First-principles data

Within MACE-MPA-0+D3(BJ) (machine-learned potential), TaNbAs2 (Imm2) (+2.4% biaxial strain in the (100) plane) is found to have a volume per atom of 17.5 Å³/atom.
Within PET-OMAD-S (machine-learned potential), Sn6SSe3Te2 (Pm) is found to have a K0 of 46 GPa.
Within HSE06@PBE, GaB2N3 (Imm2) (-1.6% biaxial strain in the (001) plane) is found to have a calculated bandgap of 3.99 eV.
Within DFT (r2SCAN), BaNi2P2 (I4/mmm) is found to have an electronic density of states near the Fermi level (within about 0.2 eV) of 0.692 states/eV per atom.
Experiment gives AuZn (Pm-3m) a volume of 15.48 Å³/atom (diffraction). Within DFT (PBE), CsCl-type AuZn is found to have a volume per atom of 16.2 Å³/atom.
Nb2AsP (Imm2) (+0.8% biaxial strain in the (001) plane) was studied in vdW-DF-C09 (remark: doubtful), where its electronic density of states near the Fermi level (within about 0.2 eV) equals 0.180 states/eV per atom and its average vF equals 3.096 10⁵ m/s.
MoFe2Al (Fm-3m) was studied in r²SCAN+rVV10, where its volume per atom equals 12.2 Å³/atom.
Fe5Co4Pt (P4/mmm) was studied in DFT (PBEsol), where its near-EF spin polarization equals -56.71 % and its highest spin moment of any atom equals 2.791 μ_B.
As measured, LiBSiO4 (I-4) has a volume of 9.29 Å³/atom (diffraction). LiBSiO4 (I-4) was studied in DFT (PBEsol), where its volume per atom equals 9.5 Å³/atom.
Measurements on Mo (Im-3m) find a volume of 15.57 Å³/atom (diffraction). Mo (P63/mmc) was studied in DFT (PBEsol), where its volume per atom equals 15.6 Å³/atom.
GeHf5N8 (I-4) (-2% biaxial strain in the (001) plane) was studied in DFT (PBE) (remark: doubtful), where its elastic strain energy equals 32.16 meV atom⁻¹.
Within PET-OMat-S (machine-learned potential), Sc3AlGe (Pm-3m) is found to have a K0 of 60 GPa.